First-principles data

Experimentally, Ba3GeS5 (Pnma) has a volume of 27.49 Å³/atom (296 K, diffraction). Ba3GeS5 (Pnma) was studied in GGA-PBEsol, where its average volume per atom equals 26.7 Å^3/atom. C15 ZrCr2 (Fd-3m) was studied in RPBE, where its site-resolved spin magnetic moment of Cr equals 0.00 μB.